Simulation summary

According to Ziman's formula (on r2SCAN's electron-phonon coupling, with PBEsol's spin-orbit correction), AlTaZn2 in P4/mmm, no. 123 (spin-orbit: if heavy) has a r2SCAN phonon-limited temperature coefficient of resistivity α at 300 K with any correction for spin-orbit coupling of 0.375 % per K. In experiments on Ba3Y4O9 (R3), the band gap is 5.59 eV (powder, diffuse reflectance). According to DD-RSH-CAM with spin-orbit coupling, Ba3Y4O9 in R-3c has a calculated bandgap of 6.59 eV. According to r2SCAN meta-GGA, NaAu2Tl in Cmcm has a formation energy from the elements of -0.17 eV atom⁻¹. According to r2SCAN meta-GGA, BeGeN2 in P41212 has a ρ of 4.75 g/cc, an E_hull (compound itself excluded from the hull) of 47 meV per atom and a cohesive energy of 5.03 eV atom⁻¹.